Crystal & Symmetry & Case & expt. & Theory & Remark & Result \\
\hline
LaRhGe₃ & No. 107 & - & - & DFT (r2SCAN) & - & density of states N(E) averaged over approximately E_F ± 0.2 eV 0.298 states/eV per atom \\
InScCu2O2Te2 & P4mm & at 15 GPa & - & PET-OMat-S (machine-learned potential) & - & volume 15.4 Å3/atom \\
Ni₂GaZn & No. 194 & - & - & DFT (PBEsol) & - & bulk modulus B 150 GPa \\
monoclinic HfO2 & P21/c & - & highest zone-centre phonon 773 cm⁻¹ (Raman scattering) & DFT (PBEsol) & without LO-TO splitting & highest optical phonon frequency at Γ 756 1/cm \\
IrB2 & Pmmn & - & - & hybrid DFT (HSE06) & - & density of states N(E) averaged over approximately E_F ± 0.4 eV 0.215 states/eV per atom \\
Ba₂As & No. 139 & ε_biax = +3% in the (100) plane & - & optB88-vdW & - & computed energy gap 0.00 eV \\
MnCoIrSn & No. 47 & - & - & PBEsol+DMFT & - & largest paramagnetic-state d-shell local moment at long times 3.568 μB; largest instantaneous d-shell magnetic moment 3.721 μB \\
TiHfWC₃ & No. 44 & - & - & PET-OMAD-S (machine-learned potential) & - & wavenumber of the lowest-lying optical phonon at the Brillouin zone centre (negative if imaginary) 123.2 1/cm \\
Rb₂ThCl₄IBr & No. 8 & in the Cs₂ThCl₄IBr lattice & - & DFT (r2SCAN) & - & wavenumber of the lowest-lying optical phonon at the Brillouin zone centre (negative if imaginary) 16.90 1/cm \\
Mg2HgZn5Se8 & P3m1 & +3% uniaxial strain along [11-20], other dimensions held & - & SevenNet-0 (machine-learned potential) & - & wavenumber of the lowest-lying optical phonon at the Brillouin zone centre (negative if imaginary) 15.08 1/cm \\
HfZrN2O & I4mm & +1% uniaxial strain along [110] & - & DFT (LDA) & - & volume 17.1 Å3/atom \\
hexagonal GaP & - & - & GaP (F-43m): volume 20.24 Å³/atom (diffraction) & rMS-RPBEl & - & volume 20.8 Å3/atom \\